DFT results

Compound & Space group & Case & Functional & Calculated smallest direct gap [eV] & experimental value \\
\hline
hawleyite (cadmium sulphide) & - & +0.5% biaxial strain in the (110) plane & r2SCAN-L & 1.288 & unstrained CdS (cubic, F-43m): band gap = 2.41 eV \\
InAsO4 & I41/a & - & evGW@r2SCAN & 4.383 & - \\
4H-zinc sulphide & - & - & B1WC & 3.247 & band gap = 3.85 eV (4H) \\
lanthanum fluoride selenide & R-3m & on the lattice of LaSF & CAM-B3LYP & 6.520 & unstrained LaSeF (P4/nmm): band gap = 2.3 eV (powder, diffuse reflectance) \\
sulphuryl chloride & Fdd2 & - & rVV10 & 3.308 & - \\
GeTiO4 & Cc & -1% biaxial strain in the (100) plane & evGW0@PBEsol & 7.328 & - \\
cadmium diarsenide & I4122 & - & HSE06@PBE & 1.404 & - \\
IrSbP & P21/c & - & HSE06 & 1.479 & - \\
ordered In0.25Al0.75Sb & Amm2 & - & PBEsol & 0.813 & - \\
Tl2Ga2S3Te & P3m1 & at 1 GPa & TM & 0.319 & - \\
KSrBiBr6 & P312 & - & r2SCAN & 4.017 & - \\
MgSnS2 & P63mc & - & rVV10 & 1.753 & - \\
Hg3BeSe2Te2 & Pmm2 & - & HSE06 & 0.589 & - \\
CdIn4Sb4Se & R3m & - & HSE12+SOC & 0.222 & - \\
perovskite potassium trifluorozincate & Pm-3m & - & HISS & 9.168 & - \\
Sr2CN2F2 & P-3m1 & - & optPBE-vdW & 3.615 & - \\